Tl2Cu(CO3)2 (P21/c): calculated and measured properties

Volume: calculated: r2SCAN meta-GGA 14.41 Å³/atom; r²SCAN+U 14.41 Å³/atom | lab: 14.33 Å³/atom (diffraction)
Density: calculated: r2SCAN meta-GGA 6.21 g/cm³; r²SCAN+U 6.21 g/cm³ | lab: 6.21 g/cm³ (single crystal)